Zn2Sb2O7 (C2/m, monoclinic) by SevenNet-0 (machine-learned potential) → frequency of the lowest Γ-point optical mode (negative values denote imaginary frequencies) 52.74 cm^-1
ZnCdMg2Se4 (Cm, monoclinic) by EV93 → average ε∞ 5.127, orientationally averaged refractive index in the long-wavelength limit 2.264
LaO2 (C2/m, monoclinic) by DFT (r2SCAN) → K0 130 GPa
wurtzite-kesterite ZnCu2SiS4, +2.4% biaxial strain in the (100) plane, other dimensions held by DFT (r2SCAN) → computed electronic band gap 1.89 eV; vs expt.: unstrained ZnCu2SiS4 (orthorhombic, wurtzite-derived, Pmn21): band gap = 2.94 eV
GaIn4P3Sb2 (Imm2, orthorhombic) by DFT-PBEsol → frequency of the lowest Γ-point optical mode (negative values denote imaginary frequencies) 29.69 cm^-1, Tr(κL)/3 at 300 K 7.999 W/m-K, average lattice thermal conductivity of the isotopically pure crystal at 300 K 8.039 W/m-K
Hg3Zn5S8 (P3m1) by PET-OMat-S (machine-learned potential) → E_f -0.52 eV per atom
CaLi2Na2P2 (R-3m, rhombohedral), -1.6% uniaxial strain along [1-100] by PET-OMAD-S+D3(BJ) (machine-learned potential) → average volume per atom 17.8 A^3/atom
Pd2MgCa2 (Immm, orthorhombic), +0.8% biaxial strain in the (001) plane by DFT (r2SCAN) → longest Ca bond length in the first coordination shell 3.791 angstrom, strain perpendicular to the (001) plane -0.717 %
AlB2N2P (P3m1, trigonal) by vdW-DF3-opt2 → E_f -0.57 eV per atom
In3Pt3Zr2Hf (Amm2, orthorhombic) by DFT (r2SCAN) → density of electronic states g(E) within roughly 0.2 eV on either side of the Fermi level 0.257 states/eV per atom
V2TiO5 (Cmcm), on the lattice of Al2TiO5 by hybrid DFT (HSE06) → net magnetization 0.50 μB/atom
zinc blende CdO, at 3 GPa by DFT (r2SCAN) → a-axis length 5.050 angstrom, theoretical density 6.624 g/cm³, ⟨dNN⟩ 2.187 angstrom, shortest Cd–neighbor distance in the first coordination shell 2.187 angstrom, longest Cd bond length in the first coordination shell 2.187 angstrom, volumetric change -2.588 %; vs expt.: CdO (Fm-3m) at ambient pressure: density = 8.15 g/cm³ (293 K, crystalline)
SrZrPt2 (P4/mmm) by hybrid DFT (HSE06) → density of electronic states g(E) within roughly 0.2 eV on either side of the Fermi level 0.430 states/eV per atom, mean carrier speed at the Fermi energy 5.473 10⁵ m/s
RhScTe (F-43m, cubic), +2.25% biaxial strain in the (001) plane, other dimensions held by PET-MAD-S 1.6+D3(BJ) (machine-learned potential) → frequency of the lowest Γ-point optical mode (negative values denote imaginary frequencies) 161.3 cm^-1
AgAu4Sn (F-43m) by MACE-MPA-0 (machine-learned potential) → longitudinal sound speed in the polycrystalline material 2.860 km s⁻¹, polycrystalline transverse sound velocity 1.052 km s⁻¹, elastic Debye temperature θD 129.8 K
CdGeBi2 (I-42d, tetragonal) by DFT (r2SCAN) → theoretical density 7.185 g/cm³, ⟨dNN⟩ 2.797 angstrom, a-axis length 6.623 angstrom, c 12.71 angstrom, mean distance between the germanium site and the 4 closest atoms 2.762 angstrom
Ba2KSbO (P4/mmm, tetragonal) by DFT-PBEsol → frequency of the lowest Γ-point optical mode (negative values denote imaginary frequencies) 33.64 cm^-1
ScTlS2 (P6_3/mmc, hexagonal) by hybrid DFT (HSE06) → computed direct band gap 2.698 eV
Cd2CsBO3Cl2 (R32, rhombohedral) by DFT (LDA) → K0 28 GPa
Au4Tl2KRbTe4 (C2/m, monoclinic) by DFT-PBEsol → polycrystalline transverse sound velocity 1.323 km s⁻¹, elastic Debye temperature θD 141.6 K
InSb-IV (Cmcm, orthorhombic), +2.4% uniaxial strain along [100], other dimensions held by hybrid DFT (HSE06) → density of electronic states g(E) within roughly 0.4 eV on either side of the Fermi level 0.314 states/eV per atom
CdHg3Te2Se2 (C2) by DFT (LDA) (remark: doubtful: it includes the strain energy of another functional's geometry) → mixing enthalpy with respect to I-42m CdHg3Se4 and I-42m CdHg3Te4 5.791 meV per atom
Sn2Au2LaBa (P-3m1, trigonal), +1% uniaxial strain along [0001] by DFT (r2SCAN) → average volume per atom 29.1 A^3/atom
Ni2SiO4 (Fd-3m, cubic), +0.8% biaxial strain in the (110) plane by DFT (r2SCAN) (remark: without LO-TO splitting) → ω_max(Γ) 825 cm^-1; vs expt.: unstrained Ni2SiO4 (Fd-3m): highest zone-centre phonon = 848 cm⁻¹ (Raman)